Calculated properties

Experimentally, FeNi3 (Pm-3m) has a C11 of 250.8 GPa (rectangular parallelepiped resonance) and a C12 of 148 GPa (298 K). When L12 FeNi3 [Pm-3m] is calculated with DFT-LDA, the shear modulus of a randomly oriented polycrystal is 117 GPa, the polycrystalline elastic modulus E is 303 GPa, the Poisson coefficient ν in the isotropic approximation is 0.298, the C11 is 349 GPa, the C12 is 202 GPa and the C13 is 202 GPa.

When LiBaB9O15 [R-3c] is calculated with B3LYP, the calculated bandgap is 7.59 eV.

In the lab, PbBiO2Cl (Cmcm) shows a volume of 19.49 Å³/atom (diffraction). When perite PbBiO2Cl is calculated with r2SCAN+D3, the cell volume per atom is 19.3 Å³/atom.

In the lab, EuF2 (Fm-3m) shows a = 5.84 Å (powder diffraction). When EuF2 [Fm-3m] is calculated with r2SCAN meta-GGA, the length of lattice vector a is 5.803 Å.

When YNiGe3 (Cmmm) is measured, a = 4.054, b = 21.52, c = 4.062 Å (orthorhombic SmNiGe3-type, 300 K, Cmmm setting, powder x-ray diffraction with Si reference, on the paper's own axes). We ran revTPSS on YNiGe3 [Cmmm] and found that its length of lattice vector a is 4.051 Å, its unit-cell parameter b is 21.477 Å and its c-axis length is 4.036 Å.

In the lab, ZnO (P63mc) shows a zone-centre LO phonon of 574 cm⁻¹ (wurtzite, A1 (E parallel to c)). When wurtzite zinc oxide [P6_3mc] is calculated with HSE06 hybrid DFT, the maximum phonon frequency at Γ with the non-analytical term correction is 586 cm-1.

In experiments on CdGeAs2 (I-42d), the Debye temperature is 241 K (chalcopyrite, calorimetric, 0 K value, low-temperature specific heat). When chalcopyrite cadmium germanium arsenide [I-42d] is calculated with r2SCANh, the θD is 276 K.

In experiments on AgAsSe2 (rocksalt (B1), Fm-3m), the band gap is 0.9 eV. We ran DD-r2SCANH with spin-orbit coupling on AgAsSe2 [R-3m] (structure relaxed at the r²SCAN level) and found that its calculated bandgap is 0.22 eV.

We ran BEEF-vdW on MgCu2-type lanthanum dialuminide and found that its C33 is 143 GPa, its C44 is 43.5 GPa and its C66 is 43.5 GPa.

When Ruddlesden-Popper Sr2TiO4 [I4/mmm] (on the r2SCAN structure) is calculated with r2SCAN0, the calculated minimum direct energy gap is 4.75 eV.

Experimentally, CrSi (P213) has a = 4.62 Å (B20 (FeSi type)). When chromium monosilicide [P2_13] is calculated with OFR2, the length of lattice vector a is 4.570 Å.

In the lab, ZrN (Fm-3m) shows a bulk modulus of 248 GPa. When rock-salt zirconium nitride [Fm-3m] is calculated with DFT (PBE), the bulk modulus is 251 GPa.